DFT results

Calculations on lithium nitrate (LiNO3) (space group R-3c, rhombohedral) with r2SCANh yield a volume per atom of 9 Å³ per atom.
With HSE06, we obtain for demicheleite-(Cl) (bismuth thiochloride) (space group Pnma, orthorhombic) (remark: it relaxed far from the starting structure) a volume per atom of 29 Å³ per atom. In the lab, BiSCl (Pnma) shows a volume of 25.33 Å³/atom (diffraction).